rhombohedral TbH2Cl [R-3m, #166] by HSE06+D3 → crystallographic density D_x 5.84 g/cc, energy relative to the most stable decomposition products -18 meV per atom
monoclinic Sr12GdBi10Cu12ScS36(10-1) surface [Pm, #6] by r2SCAN meta-GGA (remark: may be polar) → surface energy σ 0.54 J/m2
trigonal MgB2C2 [P-31m, #162] by DFT (PBEsol) → ΔH_f -0.08 eV atom⁻¹
cubic K2AgSbTe3 [P213, #198] by r²SCAN+rVV10 → compression modulus 18 GPa
Y5Zr16N24 [P-3m1] by r2SCAN meta-GGA → compression modulus 168 GPa
monoclinic Cu2Au5 [C2/c, #15] by r2SCAN meta-GGA → magnetization M 0.00 Bohr magnetons per atom
TaI3Br [C2/m], interstitial H by r²SCAN+rVV10, against HSE06's band edges (remark: relaxed again to an a axis 9% shorter than its try's) → donor CTL below the CB minimum 0.84 eV, defect acceptor level above the valence band edge 0.73 eV, deepest defect transition level, from the nearer of the VBM and CBM 0.26 eV, H⁺ interstitial formation energy at the valence band edge 0.80 eV
Ca3LaN3 [P63/mmc], (10-10) surface by r2SCAN meta-GGA → surface energy σ 0.90 J/m2
rhombohedral Rb3TlBi4Se8 [R-3m, #166], point defect V_Bi[0] by r²SCAN+rVV10 → change in total cell magnetization due to one vacancy 1 Bohr magnetons
orthorhombic MgBeHfO4 [Pnma, #62] by HSE06 hybrid DFT → calculated band gap 5.96 eV
triclinic TlY2BiO7 [P-1, #2], element: O by r2SCAN meta-GGA → O vacancy formation energy E_vac at the surface 0.81 eV
CaTa2O6 [Pmc21] by r2SCAN meta-GGA → volume 12.9 Å^3/atom [observed: CaTa2O6 (Pnma): volume = 12.41 Å³/atom (diffraction)]
TlVO3 [P21/m] by r²SCAN+rVV10 → volume 16.1 Å^3/atom
monoclinic Pd5Pb3 [C2/c, #15] by revTPSS → ΔH_f -0.26 eV atom⁻¹
FeAl5B3As8O32(AsO4) [C2] by r²SCAN+U → compression modulus 48 GPa
trigonal BaAl2C2 [P-3m1, #164] by r2SCAN meta-GGA → shear modulus 90 GPa, tensile modulus 213 GPa
monoclinic La16OTe31 [Cm, #8] by r2SCAN meta-GGA → compression modulus 47 GPa
In2GaO4(OH) [Pmn21] by HSE06 hybrid DFT → calculated band gap 3.11 eV
monoclinic KBa6GdZr2Ti6O24 [Cm, #8] by r2SCAN meta-GGA (remark: the magnetic order is undecided) → maximum local moment m_max 6.89 Bohr magnetons, volume magnetization μ_0M 0.15 T, E(lowest non-FM order) − E(FM) 0.0 meV per magnetic atom
hexagonal Pr4Ni25 [P6/mmm, #191] by r2SCAN meta-GGA (remark: 4f moments left out) → magnetization M 0.39 Bohr magnetons per atom
SmOs2Si2 [I4/mmm] by r2SCAN meta-GGA → ΔH_f -0.78 eV atom⁻¹
UHf3C4 [Cmmm], (021) surface by r2SCAN meta-GGA → surface energy σ 1.58 J/m2
orthorhombic K12SiTe3F10(110) surface [Pmmm, #47] by DD-RSH-CAM, as a correction to r²SCAN (remark: the crystal distorts in a learned potential) → DD-RSH-CAM electron affinity -0.85 eV, E_vac − E_VBM (DD-RSH-CAM, lowest-energy surface) 3.93 eV
chalcopyrite-type CuPN2(101) surface by r2SCAN meta-GGA (remark: may be polar) → surface energy σ 1.77 J/m2